First-principles data

r2SCAN meta-GGA gives Zr5Al3 (I4/mcm) an energy of formation of -0.4 eV per atom. In experiments on it, the formation enthalpy is -384 kJ/mol (Knudsen effusion).